Computed values

[r2SCAN+U] BaCr₃B₄O₁₂ (space group R32, #155): average volume per atom = 10.2 Å³ per atom
[r2SCAN+rVV10] C8H14O10 (space group P21/c): average volume per atom = 8.3 Å³ per atom
[r2SCAN+rVV10] AgMn(IO3)4 (space group P-1): average volume per atom = 14.3 Å³ per atom [experiment: volume 14.87 Å³/atom (293 K, diffraction)]
[r²SCAN] MgPdPt₄As (magnesium palladium platinum arsenide) (space group P4/mmm, #123): average volume per atom = 15.8 Å³ per atom
[r2SCAN+U] Ca₂AlTiO₅ (calcium aluminum titanium oxide) (space group Cc, #9): average volume per atom = 12.4 Å³ per atom
[r²SCAN] CaAg₂Au₄Ge (calcium silver gold germanide) (space group R-3m, #166): average volume per atom = 18.9 Å³ per atom
[r²SCAN] CoPt₉Al₂ intermetallic (space group P4/mmm, #123): average volume per atom = 14.7 Å³ per atom
[r2SCAN+rVV10] PbSn₅Br₁₂ (lead tin bromide) (space group C2/m, #12): average volume per atom = 34.0 Å³ per atom
[r²SCAN] LiMgPdSn (space group F-43m): average volume per atom = 16.9 Å³ per atom [experiment: volume 16.54 Å³/atom (diffraction)]
[r²SCAN] Sc₃Li₃SiS₈ (space group R-3m, #166): average volume per atom = 18.6 Å³ per atom
[r²SCAN] In₂CuPS₂ (space group I-4m2, #119): average volume per atom = 22.7 Å³ per atom
[r²SCAN] Sr2Pd3Zn4Ga (space group P-4m2): average volume per atom = 19.9 Å³ per atom
[r2SCAN+rVV10] MnGa₂Se₄ (manganese gallium selenide) (space group P-42m, #111): average volume per atom = 24.5 Å³ per atom [experiment: MnGa2Se4 (I-4): volume 24.76 Å³/atom (diffraction)]
[r²SCAN] ZrPd₃In₂ intermetallic (space group P-3m1, #164): average volume per atom = 17.7 Å³ per atom
[r2SCAN+rVV10] Sb₂Se (space group Cmm2, #35): average volume per atom = 28.2 Å³ per atom
[r²SCAN] Yb₅Si₃ (ytterbium silicide) (space group P6₃/mcm, #193): average volume per atom = 25.2 Å³ per atom